{"compound": "fergusonite LaNbO4", "space_group": "C2/c", "measured": "band gap = 4.35 eV (monoclinic fergusonite, powder, UV-vis diffuse reflectance)", "method": "HSE06", "theoretical bandgap energy [eV]": 5.88}
{"compound": "TaTlS3", "space_group": "Pnma", "system": "structure from r2SCAN relaxation", "measured": "optical gap = 0.78 eV (at an unstated temperature)", "method": "B3LYP", "theoretical bandgap energy [eV]": 1.56}
{"compound": "Na2CdGe2S6", "space_group": "Cc", "system": "on the r2SCAN structure", "method": "evGW0", "theoretical bandgap energy [eV]": 4.31}
{"compound": "Magnéli phase Ti4O7", "measured": "Ti4O7 (phase not stated): optical gap = 0.25 eV (low-temperature phase, absorption onset near 5 um, optical absorption onset)", "method": "r2SCAN0", "theoretical bandgap energy [eV]": 2.66}
{"compound": "beta-Ga2O3", "system": "structure from r2SCAN relaxation", "measured": "band gap = 4.9 eV (bulk)", "method": "HSE06", "theoretical bandgap energy [eV]": 4.18}
{"compound": "Al3SrLiN4", "space_group": "P-1", "measured": "band gap = 4.7 eV", "method": "HSE06", "theoretical bandgap energy [eV]": 4.10}
{"compound": "HgCdSBr", "space_group": "Cmmm", "measured": "HgCdSBr (orthorhombic): band gap = 2.41 eV", "method": "HSE06+D3", "theoretical bandgap energy [eV]": 0.00}
{"compound": "BiRbGeS4", "space_group": "P2_1/c", "measured": "BiRbGeS4 (monoclinic): band gap = 2.23 eV", "method": "RPBE", "remark": "it relaxed far from the starting structure", "theoretical bandgap energy [eV]": 2.45}
{"compound": "TaCaO2N", "space_group": "Pmc2_1", "system": "structure from r2SCAN relaxation", "measured": "TaCaO2N (orthorhombic perovskite, Pnma): band gap = 2.47 eV (powder, UV-vis diffuse reflectance)", "method": "G0W0 from r2SCAN, plus r2SCAN's shift by spin-orbit coupling", "theoretical bandgap energy [eV]": 2.87}
{"compound": "rhombohedral SbI3", "measured": "band gap = 2.2 eV", "method": "BLYP", "remark": "it relaxed far from the starting structure", "theoretical bandgap energy [eV]": 2.40}
{"compound": "CsDyCdSe3", "space_group": "Cmcm", "system": "on the r2SCAN+rVV10 structure", "measured": "band gap = 2.51 eV (single crystal, (001) face)", "method": "HSE06", "remark": "4f levels left out", "theoretical bandgap energy [eV]": 3.10}
{"compound": "SnGa4Se7", "space_group": "Pc", "measured": "band gap = 2.55 eV (monoclinic, single crystal)", "method": "HSE06+D3", "remark": "D3 may have made this false", "theoretical bandgap energy [eV]": 2.76}